Computed values

According to DD-r²SCANH with spin-orbit coupling, MgSb2O6 (P42/mnm) has a theoretical electronic band gap of 4.49 eV. Experiment gives it an optical gap of 4.3 eV (powder, optical).
At the r²SCAN level, α-ThSi2-type LaGe2 shows a bulk modulus of 69 GPa.